DFT results

We ran DFT (r2SCAN) on TiBeGe (space group P63/mmc) and found that its V/N is 13.3 Å3/atom.
We ran DFT (r2SCAN) on Cs1 O2 Y1 (space group P6_3/mmc, #194) and found that its V/N is 18.5 Å3/atom.
When ordered CsTe0.5Se1.5 (space group Cm, #8) is calculated with r2SCAN+rVV10, the V/N is 38.8 Å3/atom.
We ran hybrid DFT (HSE06) on monoclinic GaAlO3 and found that its V/N is 9.8 Å3/atom.
We ran r2SCAN+rVV10 on ordered KTa0.5Nb0.5O3 (space group Cm, #8) and found that its V/N is 12.7 Å3/atom.
When Mg3 Pt1 Sr2 Zn4 (space group P4mm, #99) is calculated with DFT-PBEsol, the V/N is 21.9 Å3/atom.
We ran r2SCAN+rVV10 on H1 O2 Tb1 (space group P2_1/m, #11) and found that its V/N is 11.1 Å3/atom.
Experiment gives Cs1 Dy1 S4 Si1 (P212121) a volume of 26.71 Å³/atom (diffraction). When Cs1 Dy1 S4 Si1 (space group P2_12_12_1, #19) is calculated with DFT (r2SCAN), the V/N is 27.1 Å3/atom.
We ran DFT-PBEsol on Cs2Na3(CN2)2(N3) (space group Cm) and found that its V/N is 16.1 Å3/atom.
When La2 S5 Sn1 (space group Pbam, #55) is calculated with r2SCAN+rVV10, the V/N is 22.5 Å3/atom.
When Ag2 O1 (Pn-3m) is measured, the volume is 17.50 Å³/atom (diffraction). When Ag2 O1 (space group P4_2/mnm, #136) is calculated with DFT (r2SCAN), the V/N is 15.8 Å3/atom.
When Zr2AlC MAX phase is calculated with DFT-PBEsol, the V/N is 17.0 Å3/atom.